{"compound": "monoclinic WGeAs(110) surface", "space_group": "No. 12", "system": "thickness t = 12.1 Å", "method": "GGA-PBEsol", "calculated band gap [eV]": 0.00}
{"compound": "rhombohedral Sr3Au2", "space_group": "No. 148", "method": "r2SCAN meta-GGA", "density of states within about 0.4 eV of the Fermi level [states/eV per atom]": 0.664}
{"compound": "hexagonal Y3Sc3RhPb2", "space_group": "No. 189", "method": "DFT-LDA", "remark": "doubtful: it includes the strain energy of another functional's geometry", "formation energy [eV/atom]": -0.60}
{"compound": "monoclinic Ta5Mo(100) surface", "space_group": "No. 12", "system": "thickness t = 14.7 Å", "method": "HSE06 hybrid DFT", "density of states within about 0.2 eV of the Fermi level [states/eV per atom]": 0.645}
{"compound": "tetragonal BaZnAlSi2", "space_group": "No. 119", "system": "neutral silicon-site vacancy (V_Si), simulation box of 25 atoms", "method": "HISS", "density of states within about 0.4 eV of the Fermi level [states/eV per atom]": 0.279}
{"compound": "triclinic Nb3VO10", "space_group": "No. 1", "method": "GGA-PBEsol", "volume [Å³/atom]": 11.5}
{"compound": "CaIrGa3", "space_group": "I4mm", "method": "DFT-LDA", "remark": "doubtful: it includes the strain energy of another functional's geometry", "formation energy [eV/atom]": -0.50}
{"compound": "hexagonal Ru7Co(11-20) surface", "space_group": "No. 187", "system": "thickness t = 5.4 Å", "method": "r2SCAN meta-GGA", "remark": "doubtful", "density of states within about 0.2 eV of the Fermi level [states/eV per atom]": 1.099, "spin polarisation near the Fermi level [%]": -7.16, "largest spin moment on one atom [μB]": 2.151}
{"compound": "Sc5SiTe5", "space_group": "P-1", "system": "neutral Sc-on-Te antisite (site 1 of 3), 33-atom cell, from the pure elements", "method": "HSE06 hybrid DFT", "remark": "doubtful: it includes the strain energy of another functional's geometry", "formation energy [eV]": 2.95}
{"compound": "BaZnSn2", "space_group": "C2/c", "system": "Au substituting for Zn, 1 in 8", "method": "MVS", "density of states within about 0.4 eV of the Fermi level [states/eV per atom]": 0.247}
{"compound": "rock-salt GaTe", "space_group": "No. 225", "method": "GGA-PBEsol", "volume [Å³/atom]": 24.4, "lab value": "GaTe (C2/m): volume = 29.94 Å³/atom (diffraction)"}
{"compound": "Mg2Mo3O8", "space_group": "P63mc", "system": "Si substituting for O (next to 2 Mg and 2 Mo), 1 in 16", "method": "DFT-LDA", "remark": "doubtful: the cells may differ in a second way, such as a distortion that only some of them made, so their differences needn't come from the stated change", "density of states within about 0.4 eV of the Fermi level [states/eV per atom]": 0.214}
{"compound": "orthorhombic Al5P2Sb3(100) surface", "space_group": "No. 44", "system": "thickness t = 4.2 Å", "method": "sX-LDA", "calculated band gap [eV]": 1.99}
{"compound": "cubic TaW2Mo(110) surface", "space_group": "No. 216", "system": "thickness t = 6.7 Å", "method": "HSE06 hybrid DFT", "remark": "doubtful: it includes the strain energy of another functional's geometry", "surface energy [J/m2]": 3.58}
{"compound": "tetragonal WIr(110) surface", "space_group": "No. 123", "system": "thickness t = 7.8 Å", "method": "r²SCAN+SOC", "work function [eV]": 4.89}
{"compound": "Al8PAs5Sb2", "space_group": "Cm", "method": "HSE06 hybrid DFT", "calculated widest gap near the Fermi level [eV]": 1.530, "calculated gap between filled and empty levels [eV]": 1.530}
{"compound": "monoclinic Ga2SeS", "space_group": "No. 10", "system": "atomically thin sheet, 1 monolayer", "method": "rVV10", "electron effective mass [m_e]": 0.18}
{"compound": "Cu2ZnTiS4", "space_group": "Pmn21", "method": "M05-2X", "calculated band gap [eV]": 4.92}
{"compound": "monoclinic Zn3Al2Si3N8", "space_group": "No. 6", "method": "OFR2", "density of states within about 0.4 eV of the Fermi level [states/eV per atom]": 0.118}
{"compound": "YSc2S3", "space_group": "P-3m1", "system": "neutral Y vacancy, 24-atom cell", "method": "DFT-LDA", "density of states within about 0.4 eV of the Fermi level [states/eV per atom]": 0.446}
{"compound": "tetragonal NiCu2Al3(110) surface", "space_group": "No. 123", "system": "thickness t = 10.4 Å", "method": "HSE06 hybrid DFT", "work function [eV]": 4.67}
{"compound": "monoclinic PbCdOCl2", "space_group": "No. 14", "method": "DFT-LDA", "calculated band gap [eV]": 3.20}
{"compound": "monoclinic V2CdCl6", "space_group": "No. 12", "system": "chromium replacing vanadium (Cr_V), substitution level 1/6", "method": "r²SCAN+rVV10", "remark": "not the ground state", "lattice constant a [Å]": 13.21, "lattice constant b [Å]": 3.701, "lattice constant c [Å]": 8.597, "mean distance from the doped site to its 6 nearest neighbours [Å]": 2.521, "change in volume per atom [%]": 0.327}
{"compound": "SnGeSeTe", "space_group": "Pm", "system": "neutral Ge vacancy, 32-atom cell, from the pure elements", "method": "DFT-LDA", "remark": "doubtful: it includes the strain energy of another functional's geometry", "formation energy [eV]": 0.77}